tantalum disulphide (TaS₂) (space group R3̄m, No. 166) by BEEF-vdW → volume 21.2 Å³ per atom [lab value: TaS2 (Fmm2): volume = 35.06 Å³/atom (diffraction)]
V-Cu compound V₅Cu (space group P4/mmm, No. 123) by SevenNet-l3i5 (machine-learned potential) → volume 13.3 Å³ per atom
ZrSi₂GeO₈ (space group Cm, No. 8) by rSCAN → mean electron effective mass 0.59 electron masses
D03 Cu₃Sn by HSEsol → density of states within about 0.2 eV of the Fermi level 0.163 states/eV per atom, mean Fermi velocity 15.98 10⁵ m/s
Sr-Pd-In compound SrPd₂In (space group P6₃/mmc, No. 194) by PBEsol → formation energy -0.62 eV per atom
Ag₃YGa₂Se₆ (silver yttrium gallium selenide) (space group I4̄, No. 82) by r2SCAN → formation energy -0.76 eV per atom
Zr₂Ni₄GaSb (zirconium nickel gallium antimonide) (space group P3̄m1, No. 164), under uniaxial strain of -2% in the [11̄00] direction by r2SCAN → density of states within about 0.2 eV of the Fermi level 0.501 states/eV per atom, energy relative to the unstrained cell 3.925 meV/atom, uniaxial stress, positive in tension -4.135 GPa
Rb2NaFeBr6 (space group Fm-3m) by r2SCAN (remark: not the ground state) → largest spin moment on one atom 4.002 μB
SrSn₂Se₃ (strontium tin selenide) (space group Immm, No. 71) by PET-OMAD-S (machine-learned potential) → formation energy -0.97 eV per atom
Ru-Ni-Cu-Al compound RuNiCuAl₂ (space group P3m1, No. 156), P = 3 GPa by LDA (remark: doubtful: the average over energy may be far from the value at the Fermi level itself, and can even change the other way) → density of states within about 0.2 eV of the Fermi level 0.412 states/eV per atom
MnAs₂O₆ (space group P3̄1m, No. 162), parallel spin configuration by r2SCAN → net magnetic moment 0.56 μB per atom
CdHgSe₂ (cadmium mercury selenide) (space group Imma, No. 74) by vdW-DF-C09 → calculated band gap 0.00 eV
In₄SnSe₄ (indium tin selenide) (space group Pa3̄, No. 205) by PBEsol (remark: without LO-TO splitting) → highest zone-center phonon frequency 212 cm⁻¹
Ba₂CN₂H₂ (space group P3̄m1, No. 164) by rMGGAC → mean electron effective mass 1.07 electron masses
Zr2Sn (space group P63/mmc) by LAK → density of states within about 0.2 eV of the Fermi level 0.297 states/eV per atom
Ti-Nb-Pt-Al compound TiNbPt₃Al₃ (space group Pmm2, No. 25) by HSE06 → calculated band gap 0.00 eV
Hf-Pd compound Hf₉Pd₁₁ (space group I4/m, No. 87), lattice parameters set to Hf₉Ni₁₁ values by r2SCAN → mean distance to the nearest neighbour 2.643 Å, mean distance from the Pd site to its first shell of neighbours 2.754 Å
Cr₂GaN (chromium gallium nitride) (space group R3m, No. 160), ferromagnetic by WC → net magnetic moment 0.00 μB per atom
Y3Ru2In (space group P4/mmm), +1% uniaxial strain along [100] by r2SCAN → lattice constant c 10.90 Å, density 7.340 g/cm³, mean distance to the nearest neighbour 2.991 Å, shortest distance from Y to its first shell of neighbours 2.917 Å, longest distance from Y to its first shell of neighbours 3.500 Å, mean transverse strain -0.324 %
NbReSTe₃ (space group P3m1, No. 156) by LDA (remark: doubtful: it includes the strain energy of another functional's geometry) → formation energy -0.20 eV per atom
ZrTeFI (space group R3m, No. 160) by HISS → calculated smallest direct gap 1.680 eV, hole mass (harmonic mean over directions) 0.717 m_e
B2 CuZr by MEAM (force field) (remark: without LO-TO splitting) → highest zone-center phonon frequency 183 cm⁻¹
SnSbO₄ (space group I4̄m2, No. 119) by MACE-MPA-0 (machine-learned potential) → formation energy -1.55 eV per atom
Zr₇W₆O₃₀ (zirconium tungsten oxide) (space group P3, No. 143) by r2SCAN → density 6.175 g/cm³, mean distance to the nearest neighbour 1.943 Å, lattice constant a 5.455 Å, lattice constant c 23.19 Å
Pt-Pd-Ni compound PtPd₃Ni₄ (space group I4/mmm, No. 139), (001) in-plane biaxial strain of -1.5% by EAM (force field) → volume 12.8 Å³ per atom
MgScAlHfO₆ (space group R3, No. 146), lattice parameters set to MgAlGaHfO₆ values by DD-r2SCANH → calculated smallest direct gap 7.599 eV
Pt₂ZnGe₂ (platinum zinc germanide) (space group P3̄m1, No. 164), P = 4 GPa by HSE03 → volume 16.4 Å³ per atom
tin ditelluride (SnTe₂) (space group P6₃mc, No. 186) by rev-vdW-DF2 → volume 31.4 Å³ per atom
Fe-Mg-Al-Ga compound FeMg₂Al₃Ga₃ (space group P6̄2m, No. 189) by PBEsol+DMFT → calculated band gap 0.00 eV
Hf₃ZrS₅Te₃ (space group P3m1, No. 156) by HSE06 → calculated band gap 0.00 eV
InAl5P2As4 (space group P3m1), -1.5% biaxial strain in the (0001) plane, other dimensions held by PBEsol → mean electron effective mass 0.33 electron masses
Sc-Hf-Fe compound ScHf₂Fe₉ (space group R3̄m, No. 166), under uniaxial strain of -3% in the [0001] direction by PBEsol → density of states within about 0.4 eV of the Fermi level 1.073 states/eV per atom, spin polarisation near the Fermi level -9.39 %, largest spin moment on one atom 1.763 μB, energy relative to the unstrained cell 9.154 meV/atom, uniaxial stress, positive in tension -7.224 GPa